At the r2SCAN+rVV10 level, TaI4 [#2] shows a computed smallest valence-to-conduction band separation at the same k-point of 0.75 eV and a computed band gap in the presence of spin-orbit coupling of 0.55 eV.
According to HSE, SrTcF6 [#166] has a computed smallest valence-to-conduction band separation at the same k-point of 5.76 eV.
According to HSE, TlScSe2 [R-3m] has a computed smallest valence-to-conduction band separation at the same k-point of 1.94 eV, a computed band gap in the presence of spin-orbit coupling of 0.88 eV and a computed minimum direct band gap with spin-orbit coupling of 1.87 eV.
At the HSE level, Na2IrBr6 [P-31m] shows a computed smallest valence-to-conduction band separation at the same k-point of 0.77 eV.
In the lab, Cd2Os2O7 (Fd-3m) shows a smallest direct gap of 0.15 eV (cubic pyrochlore, single crystal, optical conductivity). According to HSE, Cd2Os2O7 [Fd-3m] has a computed smallest valence-to-conduction band separation at the same k-point of 1.67 eV.
At the HSE level, Na2RuH2F8 [#12] shows a computed smallest valence-to-conduction band separation at the same k-point of 2.57 eV.
According to HSE, (NH4)4HgBr6 [#128] has a computed smallest valence-to-conduction band separation at the same k-point of 3.36 eV, a computed band gap in the presence of spin-orbit coupling of 3.18 eV and a computed minimum direct band gap with spin-orbit coupling of 3.33 eV.
At the HSE level, La2MnZnAs2O2 [#115] shows a computed smallest valence-to-conduction band separation at the same k-point of 1.96 eV.
According to r²SCAN, LiAgPu2S4 [#10] has a computed smallest valence-to-conduction band separation at the same k-point of 0.48 eV and a computed band gap in the presence of spin-orbit coupling of 0.34 eV.
At the HSE level, Sr2ZnRuO6 [P21/c] shows a computed smallest valence-to-conduction band separation at the same k-point of 1.18 eV.
According to HSE, NbSb3O8 [Pc] has a computed smallest valence-to-conduction band separation at the same k-point of 3.48 eV, a computed band gap in the presence of spin-orbit coupling of 3.13 eV and a computed minimum direct band gap with spin-orbit coupling of 3.48 eV.
According to HSE, Cs3Tl2InCl6 [#12] has a computed smallest valence-to-conduction band separation at the same k-point of 3.73 eV, a computed band gap in the presence of spin-orbit coupling of 3.60 eV and a computed minimum direct band gap with spin-orbit coupling of 3.60 eV.
According to HSE, CH2ClF [#4] has a computed smallest valence-to-conduction band separation at the same k-point of 7.78 eV and a computed band gap in the presence of spin-orbit coupling of 7.76 eV.
According to HSE, double perovskite Ba2LuNbO6 has a computed smallest valence-to-conduction band separation at the same k-point of 4.53 eV, a computed band gap in the presence of spin-orbit coupling of 4.50 eV and a computed minimum direct band gap with spin-orbit coupling of 4.50 eV.
At the HSE level, In2(CN2)3 [#167] shows a computed smallest valence-to-conduction band separation at the same k-point of 3.37 eV and a computed band gap in the presence of spin-orbit coupling of 3.37 eV.
At the GW (G0W0 from r2SCAN) level, AgZn2AlSe4 [I-42m] shows a computed smallest valence-to-conduction band separation at the same k-point of 2.50 eV, a quasiparticle residue at the top of the valence band of 0.77, a renormalisation factor Z at the conduction-band minimum of 0.80, a computed band gap in the presence of spin-orbit coupling of 2.44 eV and a computed minimum direct band gap with spin-orbit coupling of 2.44 eV.
At the r²SCAN level, BiVO4 [#63] shows a computed smallest valence-to-conduction band separation at the same k-point of 2.50 eV and a computed band gap in the presence of spin-orbit coupling of 2.15 eV.
According to HSE, ordered Cd0.8Zn0.2F2 [#166] has a computed smallest valence-to-conduction band separation at the same k-point of 5.66 eV and a computed band gap in the presence of spin-orbit coupling of 4.97 eV.
According to HSE, Ba2LaReO6 [Fm-3m] has a computed smallest valence-to-conduction band separation at the same k-point of 1.31 eV.
At the r²SCAN level, Ag3PS3 [#161] shows a computed smallest valence-to-conduction band separation at the same k-point of 1.99 eV.
At the r²SCAN level, PMCA Cu2ZnSnS4 shows a computed smallest valence-to-conduction band separation at the same k-point of 0.28 eV and a computed band gap in the presence of spin-orbit coupling of 0.18 eV.
At the HSE level, CoTeBr [#160] shows a computed smallest valence-to-conduction band separation at the same k-point of 2.56 eV, a computed band gap in the presence of spin-orbit coupling of 1.32 eV and a computed minimum direct band gap with spin-orbit coupling of 2.34 eV.
According to r2SCAN+rVV10, C18H13N3 [#2] has a computed smallest valence-to-conduction band separation at the same k-point of 2.02 eV.
At the r2SCAN+U level, MgInNpCl6 [P-31c] shows a computed smallest valence-to-conduction band separation at the same k-point of 2.89 eV and a computed band gap in the presence of spin-orbit coupling of 2.72 eV.
According to HSE, RbCmTe4 [#125] has a computed smallest valence-to-conduction band separation at the same k-point of 0.98 eV and a computed band gap in the presence of spin-orbit coupling of 0.73 eV.
At the r2SCAN+rVV10 level, RbYMnTe3 [#63] shows a computed smallest valence-to-conduction band separation at the same k-point of 1.77 eV and a computed band gap in the presence of spin-orbit coupling of 1.56 eV.
At the r2SCAN+rVV10 level, TlPbSbCl6 [#163] shows a computed smallest valence-to-conduction band separation at the same k-point of 2.77 eV and a computed band gap in the presence of spin-orbit coupling of 2.50 eV.
According to HSE, CmZnAsO [P4/nmm] has a computed smallest valence-to-conduction band separation at the same k-point of 1.64 eV and a computed band gap in the presence of spin-orbit coupling of 1.51 eV.
At the HSE level, CsLiZrS3 [#63] shows a computed smallest valence-to-conduction band separation at the same k-point of 2.47 eV and a computed band gap in the presence of spin-orbit coupling of 2.17 eV.
According to HSE, U2Cm3O10 [Cm] has a computed smallest valence-to-conduction band separation at the same k-point of 2.32 eV.
At the HSE level, C19H15F3N2 [#2] shows a computed smallest valence-to-conduction band separation at the same k-point of 3.59 eV and a computed band gap in the presence of spin-orbit coupling of 3.54 eV.
At the HSE level, FeGa2GeO6 [#15] shows a computed smallest valence-to-conduction band separation at the same k-point of 1.38 eV.